Relaxed structures from a DFT study of interstitial Co in SrBi2Ta2O9 (Cmc21)

They can include metastable forms and reference structures, such as a clean host or a free molecule. Learned potentials proposed many of the starting structures, and made any amorphous part.

A periodic cell (16 Bi, 1 Co, 72 O, 8 Sr and 16 Ta atoms, charge -1), relaxed in DD-RSH-CAM with forces of up to 0.12 eV/Å left:
113
Lattice="0 0 -11.1166 0 11.1055 -5.5583 12.5713 -2.7764 0" pbc="T T T"
O 10.548 8.357 -15.48
O 1.705 8.37 -15.434
O 6.26 8.442 -15.042
O 3.92 7.328 -14.183
O 8.71 4.525 -14.111
O 0.072 6.728 -14.076
Ta 10.503 4.207 -14.031
Ta 2.081 6.966 -13.99
Sr 0.019 9.763 -14.039
Bi 4.927 3.877 -13.535
Bi 7.447 6.825 -13.491
Bi 5.043 9.584 -13.498
O 10.604 2.776 -12.686
O 2.118 5.529 -12.697
O 10.943 5.549 -12.651
O 10.646 8.323 -12.723
O 1.702 2.761 -12.642
O 1.743 8.313 -12.64
O 6.117 2.537 -12.484
O 6.223 5.513 -12.435
O 6.202 8.24 -12.355
O 8.685 1.148 -11.371
O 3.921 3.741 -11.396
Ta 10.491 1.413 -11.253
O 0.067 4.379 -11.298
O 8.756 6.803 -11.349
Ta 10.618 7.008 -11.299
O 3.929 9.403 -11.31
O 0.066 9.96 -11.318
Sr 12.565 -1.368 -11.224
Ta 2.106 4.165 -11.214
Sr 0.03 6.908 -11.244
Ta 2.078 9.734 -11.208
Bi 7.447 -1.3 -10.787
Bi 7.082 4.392 -10.737
Bi 4.775 7.295 -10.726
Bi 4.955 1.498 -10.586
O 2.032 0.043 -9.927
O 10.879 0.03 -9.884
O 1.752 2.821 -9.857
O 10.638 2.791 -9.893
O 2.164 5.615 -9.927
O 10.917 5.581 -9.869
O 1.691 8.37 -9.883
O 10.671 8.389 -9.93
Co 8.933 5.652 -9.807
O 6.272 0.037 -9.581
O 6.228 8.414 -9.647
O 5.718 5.576 -9.518
O 6.175 2.737 -9.396
O 0.045 1.206 -8.551
O 3.906 1.589 -8.599
O 3.897 7.479 -8.588
Ta 10.476 -1.343 -8.496
O 8.679 -1.085 -8.49
Sr 0.022 4.152 -8.451
O 0.106 6.686 -8.525
Ta 2.042 1.395 -8.435
Ta 10.612 4.133 -8.411
O 8.791 4.359 -8.372
Ta 2.093 6.959 -8.42
Sr 0.019 9.768 -8.432
Bi 7.214 6.683 -8.326
Bi 7.469 1.223 -7.953
Bi 4.917 3.904 -7.811
Bi 4.951 9.604 -7.733
O 2.055 -0.038 -7.141
O 10.918 -0.018 -7.097
O 10.675 2.736 -7.103
O 1.75 2.756 -7.091
O 2.183 5.522 -7.139
O 10.993 5.531 -7.08
O 1.692 8.299 -7.076
O 10.517 8.296 -7.144
O 6.313 -0.147 -6.815
O 6.235 5.26 -6.803
O 6.23 2.556 -6.748
O 6.18 8.43 -6.531
O 8.706 1.077 -5.82
O 0.073 4.374 -5.754
O 3.884 9.481 -5.808
O 0.033 9.99 -5.764
Sr 0.021 1.415 -5.672
Ta 10.509 1.361 -5.669
O 3.907 3.737 -5.703
O 8.706 6.504 -5.706
Ta 10.471 6.916 -5.695
Ta 2.01 9.73 -5.658
Ta 2.075 4.162 -5.634
Sr 0.022 6.905 -5.626
Bi 7.515 4.416 -5.246
Bi 7.498 -1.226 -5.141
Bi 5.04 1.567 -5.123
Bi 5.019 7.126 -5.074
O 2.068 0.063 -4.365
O 2.097 5.601 -4.36
O 10.925 0.034 -4.308
O 1.672 2.816 -4.297
O 10.585 2.805 -4.344
O 10.956 5.579 -4.312
O 6.357 5.754 -4.08
O 6.37 0.179 -4.032
O 6.224 2.944 -4.039
O 8.691 -1.102 -3.081
O 3.891 1.816 -3.02
Ta 10.504 -1.377 -2.895
O 0.031 1.185 -2.921
Ta 2.053 1.421 -2.873
Sr 0.001 4.199 -2.865
Bi 7.499 1.276 -2.372
O 2.089 -0.036 -1.613
O 10.878 -0.011 -1.538
O 6.372 -0.105 -1.23

A periodic cell (16 Bi, 1 Co, 72 O, 8 Sr and 16 Ta atoms, net moment 1 μB), relaxed in DD-RSH-CAM with forces of up to 0.13 eV/Å left:
113
Lattice="0 0 -11.1166 0 11.1055 -5.5583 12.5713 -2.7764 0" pbc="T T T"
O 10.504 8.346 -15.475
O 1.689 8.358 -15.442
O 6.235 8.467 -15.135
O 3.895 7.316 -14.184
O 0.032 6.72 -14.105
Ta 10.504 4.189 -14.02
O 8.685 4.53 -14.024
Ta 2.063 6.951 -14.008
Sr 0.001 9.732 -14.046
Bi 4.96 3.953 -13.596
Bi 7.425 6.75 -13.489
Bi 5.043 9.56 -13.402
O 10.6 2.724 -12.715
O 1.761 2.755 -12.651
O 2.072 5.526 -12.697
O 10.942 5.533 -12.671
O 1.694 8.308 -12.654
O 10.467 8.302 -12.7
O 6.122 5.458 -12.538
O 6.075 2.595 -12.399
O 6.244 8.221 -12.332
O 8.689 1.091 -11.34
O 0.036 4.35 -11.317
O 8.717 6.453 -11.341
Sr 0.017 6.893 -11.258
O 12.55 7.205 -11.345
O 3.896 9.431 -11.34
Sr 0.011 1.371 -11.24
Ta 10.536 1.359 -11.241
O 3.927 3.892 -11.228
Ta 2.094 4.156 -11.219
Ta 10.589 6.961 -11.246
Ta 2.061 9.712 -11.235
Co 5.99 4.272 -10.865
Bi 8.459 4.327 -10.939
Bi 7.553 -1.228 -10.626
Bi 4.938 7.197 -10.609
Bi 4.969 1.457 -10.542
O 2.029 0.031 -9.936
O 10.9 -0.008 -9.898
O 1.699 2.793 -9.865
O 10.63 2.751 -9.892
O 2.041 5.606 -9.913
O 10.97 5.584 -9.893
O 1.629 8.363 -9.898
O 10.521 8.359 -9.923
O 6.236 8.52 -9.562
O 6.312 0.086 -9.544
O 6.138 2.781 -9.432
O 5.972 5.8 -9.351
O 8.761 4.517 -8.792
O 8.665 -1.025 -8.622
O 3.882 1.601 -8.552
O 3.837 7.463 -8.604
O 12.549 -1.622 -8.529
Ta 10.494 -1.37 -8.461
Sr 0.003 4.165 -8.459
O 0.007 6.709 -8.508
Ta 2.035 1.389 -8.446
Ta 10.591 4.177 -8.426
Ta 2.046 6.968 -8.449
Sr 0.003 9.768 -8.432
Bi 7.38 6.753 -8.032
Bi 7.521 1.252 -7.878
Bi 5.065 3.972 -7.917
Bi 4.992 9.556 -7.848
O 2.004 -0.045 -7.148
O 10.878 -0.022 -7.113
O 1.691 2.752 -7.101
O 10.49 2.767 -7.137
O 2.097 5.532 -7.147
O 10.881 5.528 -7.099
O 1.643 8.304 -7.095
O 10.504 8.291 -7.146
O 6.325 -0.123 -6.788
O 6.388 5.311 -6.81
O 6.172 8.122 -6.84
O 6.294 2.646 -6.734
O 8.676 1.034 -5.828
O 12.558 1.622 -5.78
O 8.662 6.551 -5.755
O 12.57 7.167 -5.751
O 3.886 9.349 -5.821
Sr 0.003 1.405 -5.672
Ta 10.505 1.378 -5.666
O 3.888 3.775 -5.724
Ta 2.08 4.157 -5.673
Ta 10.456 6.936 -5.674
Ta 2.034 9.71 -5.679
Sr 0.006 6.925 -5.637
Bi 7.533 4.393 -5.17
Bi 7.53 -1.148 -5.08
Bi 5.024 1.593 -5.133
Bi 4.97 7.161 -5.088
O 1.998 0.03 -4.373
O 10.513 2.808 -4.362
O 2.056 5.585 -4.367
O 10.882 0.023 -4.325
O 1.647 2.811 -4.32
O 10.884 5.559 -4.329
O 6.318 5.729 -4.082
O 6.34 0.217 -4.006
O 6.201 2.989 -4.027
O 3.881 1.71 -3.113
O 12.566 -1.594 -2.953
O 8.67 -1.024 -3.037
Ta 10.487 -1.374 -2.89
Ta 2.056 1.404 -2.908
Sr 0.007 4.185 -2.884
Bi 7.461 1.241 -2.263
O 2.057 -0.037 -1.603
O 10.885 -0.037 -1.539
O 6.34 -0.181 -1.192

A periodic cell (16 Bi, 1 Co, 72 O, 8 Sr and 16 Ta atoms, net moment 3 μB), relaxed in DD-RSH-CAM:
113
Lattice="0 0 -11.1166 0 11.1055 -5.5583 12.5713 -2.7764 0" pbc="T T T"
O 10.499 8.333 -15.47
O 1.692 8.359 -15.44
O 6.24 8.465 -15.131
O 3.895 7.322 -14.195
O 0.038 6.725 -14.108
Sr 12.57 6.957 -14.05
Ta 10.506 4.186 -13.999
O 8.681 4.5 -14.027
Ta 2.063 6.956 -14.003
Bi 7.376 6.744 -13.453
Bi 5.035 9.573 -13.407
O 10.655 2.689 -12.735
O 2.084 5.529 -12.694
O 10.977 5.561 -12.688
O 10.493 8.318 -12.692
O 1.802 2.756 -12.649
O 1.704 8.305 -12.648
O 6.032 5.451 -12.55
O 6.003 2.613 -12.417
O 6.218 8.223 -12.332
O 8.727 6.505 -11.361
O 12.568 7.22 -11.353
O 8.698 1.116 -11.334
O 0.064 4.334 -11.322
Sr 0.019 6.892 -11.25
O 3.898 9.457 -11.333
Sr 0.02 1.369 -11.24
Ta 10.55 1.359 -11.237
O 3.955 3.929 -11.222
Ta 2.105 4.164 -11.214
Ta 10.597 6.957 -11.244
Ta 2.046 9.718 -11.23
Bi 8.571 4.326 -10.98
Co 5.983 4.274 -10.894
Bi 7.557 -1.228 -10.62
Bi 4.863 7.263 -10.607
Bi 4.917 1.402 -10.531
O 2.027 0.033 -9.935
O 10.913 -0.033 -9.913
O 1.734 2.795 -9.863
O 2.053 5.612 -9.911
O 11.028 5.627 -9.857
O 1.642 8.361 -9.897
O 10.536 8.375 -9.934
O 10.706 2.691 -9.842
O 6.223 8.513 -9.566
O 6.306 0.086 -9.535
O 6.053 2.804 -9.498
O 5.9 5.772 -9.415
O 8.777 4.536 -8.776
O 8.666 -1.019 -8.629
O 3.837 7.484 -8.585
O 12.559 -1.618 -8.529
Ta 10.498 -1.372 -8.463
O 3.888 1.556 -8.533
Sr 0.002 4.166 -8.463
O 0.03 6.714 -8.488
Ta 2.03 1.386 -8.436
Ta 10.592 4.184 -8.437
Ta 2.043 6.966 -8.435
Sr 0.007 9.771 -8.418
Bi 7.332 6.713 -8.082
Bi 7.521 1.245 -7.875
Bi 5.003 3.948 -7.871
Bi 4.994 9.563 -7.826
O 10.505 8.283 -7.151
O 2.008 -0.047 -7.148
O 10.876 -0.011 -7.121
O 1.703 2.751 -7.097
O 10.5 2.783 -7.122
O 2.121 5.526 -7.144
O 10.895 5.518 -7.088
O 1.653 8.304 -7.082
O 6.332 -0.127 -6.788
O 6.272 2.628 -6.759
O 6.351 5.304 -6.827
O 6.179 8.121 -6.845
O 8.676 1.036 -5.838
O 12.567 1.62 -5.782
O 8.656 6.536 -5.769
O 3.893 9.363 -5.81
Sr 12.563 -1.364 -5.668
Ta 10.505 1.389 -5.667
O 3.889 3.769 -5.714
Ta 2.073 4.159 -5.665
Ta 10.448 6.923 -5.677
Ta 2.032 9.708 -5.672
O 0.002 9.944 -5.746
Sr 12.565 4.151 -5.633
Bi 7.536 4.402 -5.169
Bi 7.542 -1.155 -5.061
Bi 5.032 1.546 -5.138
Bi 4.968 7.168 -5.094
O 1.997 0.033 -4.369
O 10.52 2.812 -4.359
O 2.058 5.583 -4.363
O 10.883 0.032 -4.322
O 1.651 2.811 -4.315
O 10.873 5.551 -4.326
O 6.291 5.705 -4.089
O 6.351 0.216 -4.001
O 6.197 2.973 -4.043
O 3.887 1.702 -3.133
O 8.674 -1.023 -3.039
Ta 10.491 -1.375 -2.887
O 0.005 1.19 -2.945
Ta 2.056 1.4 -2.905
Sr 0.01 4.184 -2.878
Bi 4.905 3.94 -2.566
Bi 7.438 1.276 -2.241
O 2.062 -0.037 -1.6
O 10.895 -0.053 -1.526
O 6.336 -0.162 -1.175

A periodic cell (16 Bi, 1 Co, 72 O, 8 Sr and 16 Ta atoms, charge +3, net moment 4 μB), relaxed in DD-RSH-CAM with forces of up to 0.11 eV/Å left:
113
Lattice="0 0 -11.1166 0 11.1055 -5.5583 12.5713 -2.7764 0" pbc="T T T"
O 10.443 8.405 -15.52
O 1.69 8.362 -15.445
O 6.272 8.49 -15.111
O 3.909 7.326 -14.169
O 8.667 4.504 -14.111
O 0.016 6.74 -14.129
Ta 10.514 4.184 -14.033
Ta 2.079 6.968 -14.01
Sr 0.016 9.729 -14.028
Bi 5.107 9.532 -13.478
Bi 7.471 6.596 -13.355
O 10.535 2.726 -12.755
O 1.729 2.773 -12.66
O 2.03 5.536 -12.703
O 10.911 5.496 -12.659
O 1.713 8.319 -12.654
O 10.428 8.256 -12.728
O 6.011 2.529 -12.504
O 6.175 5.233 -12.429
O 6.207 8.134 -12.324
O 8.663 1.103 -11.355
Ta 10.502 1.331 -11.277
O 3.918 3.892 -11.324
O 0.016 4.417 -11.263
O 8.741 6.264 -11.296
Sr 0.026 6.942 -11.257
O 12.533 7.167 -11.33
O 3.914 9.455 -11.292
Sr 0.016 1.372 -11.215
Ta 2.017 4.189 -11.22
Ta 10.568 6.936 -11.238
Ta 2.067 9.728 -11.24
Co 5.612 4.443 -10.843
Bi 5.063 1.371 -10.7
Bi 8.489 4.143 -10.676
Bi 7.597 -1.232 -10.611
Bi 4.884 7.4 -10.649
O 10.361 2.974 -10.089
O 10.472 8.382 -9.959
O 2.036 0.033 -9.932
O 10.87 0.09 -9.862
O 1.707 2.801 -9.885
O 2.094 5.604 -9.92
O 10.93 5.597 -9.863
O 1.679 8.359 -9.893
O 6.191 2.979 -9.839
O 6.118 5.729 -9.681
O 6.354 0.116 -9.538
O 6.222 8.551 -9.542
O 8.736 4.536 -8.671
O 12.526 -1.614 -8.552
O 8.675 -0.962 -8.585
O 12.559 3.882 -8.587
Ta 2.096 1.398 -8.463
O 3.915 1.68 -8.549
O 3.886 7.42 -8.514
Ta 10.518 -1.379 -8.432
Sr 0.038 4.133 -8.43
Ta 10.652 4.193 -8.377
Ta 2.092 6.979 -8.444
Sr 0.027 9.78 -8.443
Bi 7.457 6.727 -7.882
Bi 7.648 1.131 -7.835
Bi 5.019 9.539 -7.797
Bi 4.967 3.901 -7.743
O 10.519 2.694 -7.219
O 2.072 5.535 -7.156
O 10.526 8.284 -7.188
O 10.896 -0.052 -7.081
O 2.012 -0.031 -7.146
O 1.698 2.75 -7.114
O 10.926 5.508 -7.075
O 1.624 8.306 -7.104
O 6.39 -0.189 -6.769
O 6.252 2.546 -6.816
O 6.319 5.332 -6.786
O 6.245 8.158 -6.771
O 8.667 6.567 -5.922
O 8.691 1.014 -5.838
O 3.904 3.788 -5.822
O 0.012 4.397 -5.78
O 3.887 9.353 -5.798
Sr 0.031 1.391 -5.679
Ta 10.528 1.37 -5.665
Ta 2.05 4.165 -5.676
Ta 10.491 6.968 -5.667
O 12.546 7.185 -5.74
Ta 2.048 9.711 -5.676
Sr 0.031 6.936 -5.611
Bi 5.08 1.427 -5.207
Bi 7.568 4.362 -5.117
Bi 5.023 7.14 -5.055
Bi 7.594 -1.21 -5.04
O 1.986 0.038 -4.371
O 10.528 2.837 -4.42
O 2.08 5.587 -4.371
O 10.895 0.043 -4.318
O 1.673 2.824 -4.328
O 10.846 5.609 -4.325
O 6.209 2.919 -4.125
O 6.381 0.188 -4.016
O 6.347 5.692 -4.021
O 3.882 1.742 -3.131
O 12.567 -1.578 -2.978
O 8.681 -1.002 -3.017
Ta 10.505 -1.384 -2.91
Ta 2.042 1.407 -2.905
Sr 0.014 4.202 -2.901
Bi 4.89 3.79 -2.663
Bi 7.498 1.224 -2.313
O 2.051 -0.026 -1.599
O 10.894 -0.026 -1.528
O 6.344 -0.142 -1.155

A periodic cell (16 Bi, 1 Co, 72 O, 8 Sr and 16 Ta atoms, charge +1, net moment 2 μB), relaxed in DD-RSH-CAM with forces of up to 0.10 eV/Å left:
113
Lattice="0 0 -11.1166 0 11.1055 -5.5583 12.5713 -2.7764 0" pbc="T T T"
O 10.477 8.354 -15.473
O 1.691 8.364 -15.437
O 6.24 8.475 -15.139
O 3.901 7.326 -14.176
O 0.029 6.733 -14.105
Ta 10.509 4.194 -14.025
O 8.682 4.527 -14.039
Ta 2.07 6.963 -14.003
Sr 0.003 9.73 -14.045
Bi 7.433 6.695 -13.459
Bi 5.065 9.535 -13.428
O 10.587 2.74 -12.706
O 2.064 5.533 -12.698
O 10.933 5.539 -12.668
O 10.461 8.306 -12.699
O 1.778 2.765 -12.647
O 1.705 8.318 -12.648
O 6.162 5.353 -12.514
O 6.026 2.609 -12.387
O 6.222 8.165 -12.338
O 8.69 1.093 -11.349
O 0.04 4.367 -11.307
O 8.718 6.438 -11.328
Sr 0.028 6.908 -11.257
O 12.549 7.206 -11.332
O 3.909 9.456 -11.321
Sr 0.018 1.378 -11.235
Ta 10.542 1.36 -11.24
O 3.94 3.942 -11.242
Ta 2.094 4.174 -11.213
Ta 10.602 6.978 -11.243
Ta 2.074 9.722 -11.23
Co 5.937 4.269 -10.881
Bi 8.564 4.334 -10.92
Bi 7.56 -1.227 -10.628
Bi 4.902 7.258 -10.622
Bi 4.945 1.392 -10.548
O 2.041 0.04 -9.933
O 10.905 0.002 -9.894
O 1.718 2.802 -9.867
O 10.602 2.771 -9.901
O 2.045 5.616 -9.908
O 10.961 5.584 -9.897
O 1.65 8.37 -9.89
O 10.51 8.371 -9.92
O 6.088 2.825 -9.555
O 6.218 8.53 -9.558
O 6.311 0.085 -9.53
O 5.999 5.779 -9.495
O 8.767 4.54 -8.798
O 8.668 -0.991 -8.61
O 3.856 7.455 -8.567
O 12.55 -1.621 -8.535
Ta 10.501 -1.362 -8.459
O 3.89 1.615 -8.528
Sr 0.015 4.168 -8.459
O 0.005 6.712 -8.513
Ta 2.037 1.393 -8.441
Ta 10.613 4.183 -8.406
Ta 2.062 6.977 -8.441
Sr 0.007 9.775 -8.428
Bi 7.35 6.714 -8.056
Bi 7.562 1.194 -7.86
Bi 4.998 3.895 -7.852
Bi 4.994 9.551 -7.832
O 2.001 -0.04 -7.143
O 10.89 -0.016 -7.11
O 1.688 2.755 -7.101
O 10.492 2.768 -7.134
O 2.09 5.537 -7.146
O 10.893 5.535 -7.095
O 1.639 8.31 -7.092
O 10.511 8.3 -7.145
O 6.362 -0.171 -6.779
O 6.265 2.591 -6.767
O 6.352 5.296 -6.832
O 6.181 8.122 -6.835
O 8.683 1.018 -5.834
O 12.568 1.625 -5.777
O 3.888 3.768 -5.761
O 8.659 6.542 -5.788
O 3.886 9.347 -5.807
Sr 0.012 1.411 -5.666
Ta 10.515 1.377 -5.661
Ta 2.07 4.166 -5.669
Ta 10.45 6.944 -5.673
O 12.569 7.178 -5.738
Ta 2.034 9.713 -5.673
Sr 0.01 6.935 -5.627
Bi 7.53 4.402 -5.175
Bi 7.551 -1.163 -5.057
Bi 5.034 1.525 -5.135
Bi 4.973 7.168 -5.101
O 2.005 0.041 -4.371
O 10.518 2.806 -4.36
O 2.067 5.59 -4.364
O 10.891 0.028 -4.322
O 1.656 2.823 -4.316
O 10.875 5.57 -4.33
O 6.194 2.971 -4.056
O 6.312 5.719 -4.073
O 6.357 0.211 -3.998
O 3.889 1.73 -3.119
O 8.677 -0.992 -3.012
O 0.007 1.191 -2.951
Ta 10.493 -1.365 -2.883
Ta 2.052 1.409 -2.901
Sr 0.015 4.196 -2.877
Bi 4.928 3.909 -2.562
Bi 7.464 1.25 -2.237
O 2.063 -0.03 -1.599
O 10.901 -0.027 -1.536
O 6.335 -0.168 -1.166

A periodic cell (16 Bi, 1 Co, 72 O, 8 Sr and 16 Ta atoms, charge +2, net moment 3 μB), relaxed in DD-RSH-CAM with forces of up to 0.11 eV/Å left:
113
Lattice="0 0 -11.1166 0 11.1055 -5.5583 12.5713 -2.7764 0" pbc="T T T"
O 10.462 8.402 -15.506
O 1.69 8.362 -15.438
O 6.26 8.48 -15.117
O 3.907 7.306 -14.164
O 8.679 4.537 -14.114
O 0.019 6.732 -14.116
Ta 10.514 4.193 -14.035
Ta 2.076 6.964 -14.005
Sr 0.017 9.732 -14.028
Bi 7.496 6.622 -13.398
Bi 5.112 9.53 -13.443
O 10.512 2.735 -12.748
O 1.688 2.769 -12.655
O 2.021 5.532 -12.701
O 10.921 5.504 -12.659
O 1.715 8.322 -12.65
O 10.416 8.267 -12.715
O 6.218 5.282 -12.475
O 6.043 2.577 -12.436
O 6.249 8.154 -12.315
O 8.659 1.083 -11.353
Ta 10.508 1.34 -11.27
O 12.553 1.65 -11.259
O 3.871 3.861 -11.311
O 8.748 6.263 -11.301
Sr 0.031 6.938 -11.257
O 12.527 7.176 -11.325
O 3.917 9.463 -11.295
Sr 0.001 1.37 -11.216
Ta 2.035 4.173 -11.222
Ta 10.577 6.946 -11.235
Ta 2.085 9.727 -11.234
Co 5.66 4.394 -10.828
Bi 8.476 4.163 -10.687
Bi 7.586 -1.238 -10.612
Bi 5.056 1.413 -10.625
Bi 4.956 7.335 -10.624
O 10.34 2.978 -10.08
O 2.033 0.034 -9.927
O 10.864 0.091 -9.852
O 1.675 2.797 -9.874
O 2.065 5.603 -9.914
O 10.938 5.594 -9.863
O 1.667 8.364 -9.889
O 10.465 8.376 -9.944
O 6.224 2.903 -9.676
O 6.159 5.816 -9.584
O 6.336 0.088 -9.517
O 6.233 8.574 -9.528
O 8.732 4.566 -8.676
O 8.667 -0.983 -8.595
O 12.548 3.886 -8.579
O 12.523 -1.617 -8.536
Ta 2.073 1.399 -8.457
O 3.901 1.674 -8.546
Ta 2.089 6.977 -8.451
O 3.878 7.413 -8.535
Ta 10.506 -1.374 -8.432
Sr 0.037 4.14 -8.427
Ta 10.643 4.202 -8.38
Sr 0.027 9.785 -8.439
Bi 7.405 6.741 -7.979
Bi 7.606 1.166 -7.848
Bi 5.013 3.902 -7.786
Bi 5.006 9.566 -7.795
O 10.508 2.707 -7.214
O 2.061 5.538 -7.153
O 10.516 8.289 -7.167
O 1.998 -0.03 -7.141
O 10.889 -0.046 -7.08
O 1.691 2.752 -7.106
O 10.917 5.517 -7.075
O 1.623 8.304 -7.105
O 6.379 -0.171 -6.767
O 6.267 2.572 -6.783
O 6.337 5.332 -6.803
O 6.205 8.153 -6.792
O 8.685 1.024 -5.828
O 3.901 3.796 -5.821
O 0.004 4.398 -5.779
O 8.67 6.545 -5.825
O 3.88 9.35 -5.798
Sr 0.029 1.396 -5.669
Ta 10.521 1.372 -5.664
Ta 2.063 4.168 -5.676
Ta 10.469 6.961 -5.66
O 12.558 7.182 -5.74
Ta 2.037 9.713 -5.674
Sr 0.035 6.934 -5.61
Bi 5.06 1.486 -5.15
Bi 7.569 4.4 -5.154
Bi 5.01 7.149 -5.074
Bi 7.582 -1.167 -5.042
O 1.982 0.041 -4.367
O 10.53 2.836 -4.413
O 2.073 5.587 -4.369
O 10.885 0.041 -4.318
O 1.67 2.826 -4.324
O 10.879 5.604 -4.322
O 6.215 2.954 -4.085
O 6.371 0.212 -3.998
O 6.339 5.703 -4.035
O 3.877 1.736 -3.114
O 12.555 -1.584 -2.979
O 8.678 -0.989 -3.013
Ta 10.498 -1.383 -2.9
Ta 2.049 1.415 -2.9
Sr 0.007 4.201 -2.898
Bi 4.969 3.895 -2.601
Bi 7.488 1.245 -2.268
O 2.05 -0.023 -1.596
O 10.885 -0.021 -1.526
O 6.335 -0.145 -1.152

A periodic cell (16 Bi, 72 O, 8 Sr and 16 Ta atoms), relaxed in DD-RSH-CAM with forces of up to 0.12 eV/Å left:
112
Lattice="0 0 -11.1166 0 11.1055 -5.5583 12.5713 -2.7764 0" pbc="T T T"
O 1.682 8.341 -15.463
O 10.512 8.347 -15.502
O 6.236 8.488 -15.113
O 8.669 4.505 -14.152
O 3.893 7.26 -14.169
O 12.568 3.932 -14.117
Ta 10.507 4.169 -14.029
Ta 2.057 6.944 -14.033
Sr 12.57 6.953 -14.027
Bi 5.038 3.976 -13.387
Bi 7.546 6.745 -13.383
Bi 5.049 9.534 -13.398
O 10.52 2.725 -12.734
O 2.038 5.507 -12.729
O 10.886 5.512 -12.682
O 1.686 8.293 -12.679
O 10.521 8.284 -12.73
O 6.239 2.599 -12.336
O 6.325 5.384 -12.333
O 6.238 8.15 -12.331
O 8.67 1.029 -11.383
O 3.892 3.813 -11.383
O 8.673 6.576 -11.391
O 3.896 9.374 -11.376
O 12.564 1.598 -11.329
Ta 2.061 4.149 -11.255
Sr 12.568 4.137 -11.251
O 12.561 7.153 -11.339
Ta 2.066 9.698 -11.256
Sr 12.569 -1.411 -11.25
Ta 10.509 1.373 -11.25
Ta 10.51 6.922 -11.249
Bi 7.531 -1.217 -10.623
Bi 5.03 1.558 -10.606
Bi 7.551 4.328 -10.6
Bi 5.055 7.101 -10.622
O 2.05 0.018 -9.948
O 10.879 0.009 -9.906
O 1.684 2.787 -9.905
O 10.51 2.796 -9.95
O 2.044 5.573 -9.945
O 10.886 5.567 -9.903
O 1.681 8.339 -9.905
O 10.512 8.348 -9.947
O 6.32 0.146 -9.555
O 6.243 2.925 -9.551
O 6.335 5.702 -9.562
O 6.244 8.483 -9.557
O 8.672 -1.037 -8.587
O -0.001 1.155 -8.563
O 3.894 1.729 -8.603
O 12.561 3.93 -8.564
O 8.674 4.509 -8.61
O 3.895 7.279 -8.587
Ta 10.504 -1.381 -8.469
Ta 2.056 1.392 -8.476
Sr 12.569 1.399 -8.477
Ta 10.515 4.17 -8.471
Ta 2.064 6.948 -8.475
Sr 0 9.729 -8.478
Bi 7.549 1.189 -7.82
Bi 5.041 3.975 -7.83
Bi 7.549 6.749 -7.819
Bi 5.039 9.516 -7.834
O 2.04 -0.043 -7.17
O 10.518 2.73 -7.173
O 2.029 5.509 -7.17
O 10.516 8.281 -7.17
O 10.89 -0.036 -7.123
O 1.681 2.741 -7.122
O 10.886 5.515 -7.123
O 1.671 8.293 -7.124
O 6.332 -0.176 -6.778
O 6.243 2.602 -6.768
O 6.339 5.376 -6.773
O 6.253 8.161 -6.768
O 8.673 1.027 -5.835
O 12.561 1.598 -5.773
O 3.893 3.82 -5.826
O 8.673 6.579 -5.833
O 12.561 7.155 -5.768
O 3.89 9.361 -5.832
Sr 12.569 -1.418 -5.695
Ta 10.513 1.372 -5.692
Ta 2.061 4.146 -5.697
Sr 12.569 4.137 -5.696
Ta 10.513 6.924 -5.689
Ta 2.059 9.698 -5.699
Bi 5.047 1.55 -5.051
Bi 7.538 4.328 -5.052
Bi 7.549 -1.218 -5.038
Bi 5.037 7.101 -5.039
O 2.033 0.018 -4.387
O 10.514 2.794 -4.387
O 2.035 5.573 -4.389
O 10.877 0.01 -4.348
O 1.684 2.788 -4.347
O 10.881 5.561 -4.344
O 6.335 0.155 -3.998
O 6.239 2.929 -3.994
O 6.331 5.699 -3.996
O 12.559 -1.618 -3.005
O 8.671 -1.053 -3.046
O 3.892 1.711 -3.042
Ta 10.514 -1.384 -2.91
Ta 2.061 1.391 -2.918
Sr 12.567 1.398 -2.916
Bi 7.542 1.203 -2.262
O 2.029 -0.043 -1.611
O 10.882 -0.038 -1.564
O 1.677 2.74 -1.565
O 6.336 -0.18 -1.216
